DFT results

orthorhombic NbFeRuPt (space group No. 47) by r2SCAN => K0 237 GPa
TaRhPd6 (space group I4/mmm) by r2SCAN => K0 206 GPa
B2 GdRh by r2SCAN => K0 109 GPa
Bi3ScO6 (space group P21/c) by r2SCAN => K0 127 GPa
Ti3V3Au2 (space group R32) by r2SCAN => K0 146 GPa
tetragonal Ba₃Rh₄Ge₁₆ (space group No. 139) by r2SCAN => K0 86 GPa
tetragonal BaTbMn₂O₅ (space group No. 129) by r2SCAN+U => K0 131 GPa
6H-Ba₃ZnIr₂O₉ by r2SCAN => K0 125 GPa
tetragonal SrZnGa₂Al (space group No. 119) by r2SCAN => K0 62 GPa
tetragonal Hg₂SnSe₄ (space group No. 82) by r2SCAN+rVV10 => K0 35 GPa
hexagonal Ca₂AgAuP₂ (space group No. 187) by r2SCAN => K0 73 GPa
hexagonal NdZn₅ (space group No. 191) by r2SCAN => K0 87 GPa
orthorhombic Sr₆Ag₂Al (space group No. 69) by r2SCAN => K0 20 GPa
gamma-MgH2 (space group Pbcn) by r2SCAN => K0 51 GPa [experiment: bulk modulus = 44 GPa (295 K)]
triclinic C₁₄H₂₆N₂O₁₂Zn (space group No. 2) by r2SCAN+rVV10 => K0 21 GPa
AuCu3-type TmIn₃ by r2SCAN => K0 63 GPa